Calculated properties

formula	symmetry	system	method	result	experiment
Hf2LiO4F	Cmcm	-	HSE06	magnetic moment 0.00 μB per atom	-
V3Ca3SrBaO13	P-3	-	r2SCAN+U	modulus of rigidity (G) 37 GPa; Young's modulus E 96 GPa	-
Mo2Ti2N3	Cmmm	-	PBEsol	bulk modulus B 306 GPa	-
Bi2RuSbO14Se2	P-31c	-	HSE06	computed Eg^dir 1.94 eV; computed E_gap with SO coupling 1.93 eV	-
CuBS2	Pna21	(010) face	r2SCAN+rVV10	E_vac − E_VBM 5.56 eV	-
Al3ZnGeN5	Cm	-	r2SCAN	theoretical density 4.45 g/cc; ΔE vs. competing phases 25 meV atom⁻¹; cohesive energy of the solid 5.10 eV/atom	-
TcMo16Zn6LiO56	P1	-	r2SCAN	theoretical density 3.36 g/cc; ΔE vs. competing phases 70 meV atom⁻¹; cohesive energy of the solid 5.28 eV/atom	-
Pa3KO8	R-3m	-	r2SCAN+rVV10	cell volume per atom 14.2 Å³ per atom	-
Be3MgO4	I-42m	-	r2SCAN	bulk modulus B 193 GPa	-
Ca2LiGe3	Pnnm	-	PBEsol	cell volume per atom 21.8 Å³ per atom	volume = 22.54 Å³/atom (diffraction)
SnMgO3	P-31c	-	r2SCAN	computed VBM–CBM gap 3.45 eV	SnMgO3 (phase not stated): optical gap = 3.38 eV (film, direct allowed, spray-deposited from 1:1 Mg:Sn solution, annealed at 500 C, Tauc plot)
Ni3V2O8	P4332	-	r2SCAN+U	enthalpy of formation -1.88 eV/atom	-